Calculated properties

According to PET-MAD-S 1.6 (machine-learned potential), fluorite CdF2 has an average κL at 300 K of 4.595 W/(m K) and a mean phonon thermal conductivity κph at 300 K, excluding phonon-isotope scattering of 4.610 W/(m K). Measurements on it find a thermal conductivity of 4.3 W/(m K) (300 K).

At the MACE-MPA-0 (machine-learned potential) level, WVN2 in P-6m2 shows a mean atomic volume of 9.3 Å3/atom.

At the PET-OMat-S (machine-learned potential) level, TiMoN2 in P63/mmc shows a heat of formation of -1.02 eV per atom.

At the DFT (PBEsol) level, InAlP2 in P-4m2 (+1.6% biaxial strain in the (100) plane) shows a direction-averaged hole mass mh (harmonic mean) of 0.237 m0, an arithmetic mean of the Voigt and Reuss shear moduli of 38.06 GPa, a polycrystalline Young's modulus (Hill) of 96.54 GPa, a strain energy Es of 5.346 meV per atom and a mean in-plane normal stress in the tension-positive convention of 2.332 GPa.

According to DFT (PBEsol), ScPt2 in Fd-3m (using the ScNi2 cell parameters) has a DOS near EF (about ±0.2 eV) of 0.748 states/eV per atom.

According to PET-OMAD-S (machine-learned potential), LiPdIn2 in Fm-3m has a bulk modulus K of 78 GPa.

At the DFT (PBEsol) level, GaBNP in P3m1 (under biaxial strain of +1.5% in the (0001) plane) shows a polycrystalline longitudinal elastic wave velocity vl of 8.364 km s⁻¹, a polycrystalline transverse sound velocity of 5.148 km s⁻¹ and a Debye temperature from elastic constants of 738.1 K.

According to DFT (PBEsol), Pt7Li in Fm-3m has a mean atomic volume of 14.6 Å3/atom. In experiments on it, the volume is 14.41 Å³/atom (diffraction).

According to DFT (PBEsol), WMoGe in R3m has a mean atomic volume of 15.6 Å3/atom.

At the DFT (PBEsol) level, InGaPAs in R3m shows a calculated min. direct gap of 0.313 eV.

According to PET-MAD-S 1.6 (machine-learned potential), AlBN2 in P-4m2 has a mean atomic volume of 8.0 Å3/atom.

At the r2SCAN meta-GGA level, W2Mo in I4/mmm shows a DOS near EF (about ±0.2 eV) of 0.459 states/eV per atom, an average Fermi velocity of 7.826 10⁵ m/s, a polarization-averaged intraband plasma energy of 7.671 eV, an ab-plane unscreened plasma frequency of 7.691 eV, an intraband plasma energy for polarisation parallel to the c axis of 7.630 eV and a mean ρ0 × λ over crystal directions of 7.998 10⁻¹⁶ Ω m².

According to r2SCAN meta-GGA, Rb in Im-3m (+1.6% biaxial strain in the (111) plane) has a DOS near EF (about ±0.2 eV) of 0.827 states/eV per atom, an average Fermi velocity of 8.220 10⁵ m/s, a polarization-averaged intraband plasma energy of 3.789 eV, an ab-plane unscreened plasma frequency of 3.791 eV, an intraband plasma energy for polarisation parallel to the c axis of 3.785 eV and a mean ρ0 × λ over crystal directions of 26.89 10⁻¹⁶ Ω m². In the lab, unstrained Rb (Im-3m) shows a plasma energy of 3.65 eV (from optical plasma edge, core polarisation neglected).

According to PET-OMAD-S (machine-learned potential), MgZnO2 in R3m has an arithmetic mean of the Voigt and Reuss shear moduli of 43.17 GPa, a polycrystalline Young's modulus (Hill) of 116.5 GPa, an elastic stiffness constant C11 of 207.1 GPa, an elastic stiffness constant C12 of 101.1 GPa, an elastic stiffness constant C13 of 83.18 GPa and an elastic stiffness constant C33 of 213.7 GPa.

According to PBE+D3(BJ), c-BAs has a heat of formation of -0.01 eV per atom.

According to DFT (PBEsol), Cs2ICl in P4/mmm has a Debye temperature from elastic constants of 135.9 K.

According to PET-OMat-S (machine-learned potential), 2H-ZnS (under biaxial strain of +2.25% in the (0001) plane) has a mean atomic volume of 20.9 Å3/atom. Experiment gives unstrained ZnS (P63mc) a volume of 19.81 Å³/atom (diffraction).

According to DFT (PBEsol), TlYSe2 in I4/mcm (remark: doubtful) has a direction-averaged optical dielectric constant of 11.07 and an orientationally averaged refractive index in the long-wavelength limit of 3.327.

At the PET-OMat-S (machine-learned potential) level, CaPd2P2 in I4/mmm shows a mean atomic volume of 17.0 Å3/atom.

At the PET-OMAD-S (machine-learned potential) level, ilmenite-type MgSnO3 in R-3 shows a bulk modulus K of 148 GPa.

According to DFT (PBE), AgIn in P-3m1 has a mean atomic volume of 22.0 Å3/atom.

According to DFT (PBEsol), rhombohedral CuScO2 has an a of 3.207 angstrom, a cell parameter along the c axis of 16.98 angstrom, a density ρ of 4.627 g/cm^3, a nearest-neighbor distance averaged over all atoms of 1.891 angstrom and an avg. distance from Sc to its 6 NNs of 2.111 angstrom. In the lab, it shows a = 3.22, c = 17.1 Å (3-layer polytype, powder).

At the DFT (PBE) level, AuCu3-type LuPt3 shows a DOS near EF (about ±0.2 eV) of 0.707 states/eV per atom and an average Fermi velocity of 3.837 10⁵ m/s.

At the spline MEAM (force field) level, Si shows a total energy per atom referenced to the hexagonal diamond (lonsdaleite) phase of 5.17 meV per atom.